Calculated properties

Rb4Hf2(O2)F10 (Immm, #71); r2SCAN+rVV10; computed band gap: 4.59 eV
Cs4ZnP2 (R-3m, #166); HSE06; computed band gap: 1.43 eV
CeTiN2 (C2/m, #12); r2SCAN; computed band gap: 0.00 eV
Zn4H2SCl4 (Cmc21, #36); HSE06; computed band gap: 5.26 eV
KTlIn2TeSe3 (C2/c, #15); HSE06; computed band gap: 2.41 eV
alpha-GeTe; HSE06 with spin-orbit coupling; computed band gap: 0.61 eV [measured: optical gap 0.5 eV]
MgGeN2 (Pca21, #29); r2SCAN+rVV10; computed band gap: 3.31 eV [measured: MgGeN2 (Pna21): band gap 4.28 eV (film, optical transmittance)]
GaSiSbTe (R3m); HSE06+D3; computed band gap: 0.25 eV
MgWO4 (C2/m, #12); r2SCANh; computed band gap: 3.98 eV [measured: MgWO4 (wolframite, monoclinic, P2/c): band gap 4.06 eV]
GeS2 (I-42d, #122); HSE06; computed band gap: 3.70 eV [measured: GeS2 (amorphous): optical gap 3.07 eV]
TlLa2NbMo2O12 (P-1); G0W0 with spin-orbit coupling; computed band gap: 4.96 eV
VO2F (Cc); DD-RSH-CAM; computed band gap: 4.79 eV
chalcopyrite CdSnP2; DD-r2SCANH with spin-orbit coupling; computed band gap: 1.20 eV [measured: band gap 1.2 eV]
B3ON2F (Pnma, #62); HSE06; computed band gap: 6.35 eV
Sc2IrAl (F-43m, #216); r2SCAN; computed band gap: 0.39 eV
PbPtSe3 (P21/m, #11); HSE06; computed band gap: 0.00 eV
Cs2PaUO6 (Fm-3m, #225); HSE06; computed band gap: 3.80 eV
Zn3BeS4 (Pmn21, #31); HSE06; computed band gap: 4.04 eV
CrWMo2S8 (Cmcm, #63); HSE06+D3; computed band gap: 0.55 eV
ScZrMo2C4 (P-3m1, #164); PBEsol; computed band gap: 0.00 eV
InAlSb2 (I-42d, #122); DD-r2SCANH with spin-orbit coupling; computed band gap: 1.23 eV
Pt7AsS13 (P2/m, #10); HSE06; computed band gap: 1.11 eV
BaAg2 (P6/mmm, #191); r2SCAN+rVV10; computed band gap: 0.00 eV
Cs2MgHfO4 (I-4, #82); PBE0; computed band gap: 5.84 eV